Computed values

According to PET-OMat-S (machine-learned potential), ScTaGe₄ in F222 (-0.8% uniaxial strain parallel to [100]) has a cell volume per atom of 17.2 Å^3/atom.

At the PBE+D3 level, cubic potassium antimonide in Fm3̄m (external pressure of 3 GPa) shows a cell volume per atom of 32.3 Å^3/atom. Measurements on K3Sb (Fm-3m) at ambient pressure find a volume of 38.29 Å³/atom (diffraction).

At the PET-MAD-S 1.6 (machine-learned potential) level, ordered Hf₀.₂₅Zr₀.₅Ti₀.₂₅O₂ in Pm (+0.5% uniaxial strain parallel to [001]) shows a cell volume per atom of 19.9 Å^3/atom.

At the GGA-PBEsol level, Ge₂N₂O in Cc (-0.5% uniaxial strain parallel to [010]) shows a cell volume per atom of 13.4 Å^3/atom. In experiments on unstrained Ge2N2O (Cmc21), the volume is 13.68 Å³/atom (diffraction).

According to GGA-PBE, ScTaO4 in C2/c has a cell volume per atom of 11.3 Å^3/atom.

At the PET-OMat-S (machine-learned potential) level, Sc₇YN₈ in C2/m shows a cell volume per atom of 11.9 Å^3/atom.

At the PBE+D3 level, ZnPb₃O₄ in P4mm (+1% uniaxial strain parallel to [100]) shows a cell volume per atom of 18.5 Å^3/atom.

At the optB88-vdW level, PtMg₂ in Fm3̄m shows a cell volume per atom of 20.3 Å^3/atom.

At the GGA-PBE level, orthorhombic dicobalt silicide (AFM, alternating (010) planes) shows a cell volume per atom of 10.6 Å^3/atom. Measurements on Co2Si (Pnma) find a volume of 10.89 Å³/atom (diffraction).

At the MACE-MPA-0 (machine-learned potential) level, LiC in Immm ((001) in-plane biaxial strain of +2%) shows a cell volume per atom of 12.0 Å^3/atom. When unstrained LiC (Immm) is measured, the volume is 11.99 Å³/atom (diffraction).

At the PET-OMat-S (machine-learned potential) level, MnWF₆ in R3̄ ((0001) in-plane biaxial strain of +0.8%) shows a cell volume per atom of 16.8 Å^3/atom.

According to MACE-MPA-0 (machine-learned potential), LuNi₄P₂ in P4₂/mnm ((100) in-plane biaxial strain of +1.5%) has a cell volume per atom of 12.9 Å^3/atom.

At the MACE-MPA-0 (machine-learned potential) level, Al2AsSb in P-4m2 shows a cell volume per atom of 26.4 Å^3/atom.

At the MACE-MPA-0 (machine-learned potential) level, Pb₂SnSe₃ in P3̄m1 (external pressure of 4 GPa) shows a cell volume per atom of 27.2 Å^3/atom.

According to GGA-PBE, Ga₅AlN₆ in P3m1 ((0001) in-plane biaxial strain of +2.4%) has a cell volume per atom of 12.1 Å^3/atom.

At the PBE+D4 level, ordered Ga₀.₅Al₀.₅As₀.₂₅P₀.₇₅ in Fmm2 (+2% uniaxial strain parallel to [010]) shows a cell volume per atom of 21.0 Å^3/atom.